At the DFT-PBEsol level, BiGaO3 (space group R3c, #161) (remark: doubtful) shows a κL along the c axis at 300 K of 4.856 W/m·K. According to DFT-PBEsol, TaW3CN3 (space group Pmm2) has a frequency of the lowest Γ-point optical mode (negative values denote imaginary frequencies) of 94.81 cm⁻¹, an electron-phonon coupling parameter of 0.734 and an electronic mean free path at T = 300 K of 5.088 nm. According to DFT-PBEsol, VWIrAu (space group Pmmm, #47) has a resistivity ρ at 300 K of 19.6 μΩ·cm. According to DFT-PBEsol, NbMo2 (space group Fmmm) has a density of electronic states g(E) within roughly 0.2 eV on either side of the Fermi level of 0.527 states/eV per atom, a mean Fermi velocity ⟨vF⟩ of 8.076 10⁵ m/s, a Voigt–Reuss–Hill shear modulus of 104.2 GPa, a VRH-averaged elastic modulus E of 274.2 GPa, a Poisson's ratio νH in the Hill approximation of 0.316 and an aggregate compressional wave velocity VP of 6.260 km s⁻¹. According to PBEsol+DMFT, ZrTiSnS6 (space group P3m1, #156) (uniaxially strained by +1% along [11-20]) has a largest local d moment surviving at long times in the paramagnet of 0.043 Bohr magnetons and a highest instantaneous on-site magnetic moment of the d electrons of 1.414 Bohr magnetons. At the r2SCAN+rVV10 level, Sc4SnSiO4 (space group Cmmm, #65) shows a cell volume per atom of 16.2 Å^3/atom. At the PBEsol+U level, CuCdAlS3 (space group Cm, #8) shows a theoretical direct band gap of 1.254 eV. At the MACE-MPA-0 (machine-learned potential) level, Sc2ZnAl3 (space group R-3m) shows a second-order elastic constant C44 of 64.63 GPa, a Poisson's ratio νH in the Hill approximation of 0.211, an aggregate compressional wave velocity VP of 7.021 km s⁻¹, a vt (polycrystal) of 4.249 km s⁻¹ and a θD from the mean sound velocity of 535.1 K. According to DFT-PBEsol, CsVSSe2 (space group P-1) has an aggregate compressional wave velocity VP of 2.599 km s⁻¹, a vt (polycrystal) of 1.436 km s⁻¹ and a θD from the mean sound velocity of 156.8 K. At the BEEF-vdW level, tetragonal BiOI (space group P4/nmm) shows a ΔHf of -1.11 eV per atom. According to TM, CaAg2In (space group Fm-3m, #225) (constrained to the YAg2In lattice) (remark: doubtful) has a mean Fermi velocity ⟨vF⟩ of 7.762 10⁵ m/s. At the SOGGA11 level, ordered Zn0.5Hg0.5Se (space group P3m1, #156) shows a K0 of 39 GPa. At the DFT-PBEsol level, WCo4Al3 (space group I4/mmm, #139) shows a K0 of 209 GPa. According to DFT-PBEsol, cubic perovskite CsYbCl3 (remark: doubtful) has a unit cell dimension a of 5.292 Å and a mean nearest-neighbour (NN) spacing of 2.865 Å. Experimentally, CsYbCl3 (Pm-3m) has a = 5.437 Å. At the DFT-PBEsol level, scheelite-type HfSiO4 (space group I41/a) shows a frequency of the lowest Γ-point optical mode (negative values denote imaginary frequencies) of 151.4 cm⁻¹, a direction-averaged optical dielectric constant of 4.333, a zero-frequency electronic refractive index (directional average) of 2.082 and an extraordinary minus ordinary refractive index of -0.017. In the lab, HfSiO4 (phase not stated) shows an electronic permittivity of 3.8. At the PBEsol+U+D3(BJ) level, Sr2BiSbO6 (space group R-3, #148) shows a frequency of the lowest Γ-point optical mode (negative values denote imaginary frequencies) of 70.91 cm⁻¹. According to r2SCAN-L, Pd3AgCu2 (space group P-3m1, #164) (under +3.6% shear between [11-20] and [0001]) has a density of electronic states g(E) within roughly 0.2 eV on either side of the Fermi level of 0.468 states/eV per atom. At the r2SCAN+D3(BJ) level, α-quartz germanium dioxide (-3% biaxial strain parallel to (0001)) shows a frequency of the lowest Γ-point optical mode (negative values denote imaginary frequencies) of 137.5 cm⁻¹, a direction-averaged optical dielectric constant of 3.069, a zero-frequency electronic refractive index (directional average) of 1.752 and an extraordinary minus ordinary refractive index of 0.046. In the lab, unstrained GeO2 (P42/mnm) shows an electronic permittivity of 4.4 (along c). In the lab, unstrained GeO2 (hexagonal, P3121) shows a size of the birefringence of 0.04. In the lab, unstrained GeO2 (quartz, P3121) shows a refractive index of 1.735. According to PET-MAD-S 1.6 (machine-learned potential), Mg2Cd2ZnS5 (space group I-4m2) has a frequency of the lowest Γ-point optical mode (negative values denote imaginary frequencies) of 44.31 cm⁻¹, a Tr(κL)/3 at 300 K of 8.160 W/m·K, a lattice thermal conductivity perpendicular to the c axis at 300 K of 9.725 W/m·K and a Tr(κL)/3 at 300 K with zero isotopic mass variance of 8.431 W/m·K. According to DFT (LDA), V5Ge (space group Cmmm, #65) has a cell volume per atom of 12.7 Å^3/atom. According to DFT-PBEsol, Ti6PdCd (space group Pm-3, #200) has a Poisson's ratio νH in the Hill approximation of 0.329, an aggregate compressional wave velocity VP of 5.588 km s⁻¹, a vt (polycrystal) of 2.822 km s⁻¹ and a θD from the mean sound velocity of 371.9 K. According to DFT-PBEsol, KBa2TlI6 (space group R3) has a cell volume per atom of 49.8 Å^3/atom. According to DFT-HSE06, NbPd4 (space group I4/m) (-1% biaxial strain in the (001) plane) has a density of electronic states g(E) within roughly 0.2 eV on either side of the Fermi level of 0.533 states/eV per atom, a strain energy per atom of 1.659 meV per atom and a direction-averaged in-plane stress σip (positive for tension) of -1.799 GPa. At the DFT-PBEsol level, Li2YO6I (space group R-3) (at 8 GPa) shows a static dielectric constant of 12.8.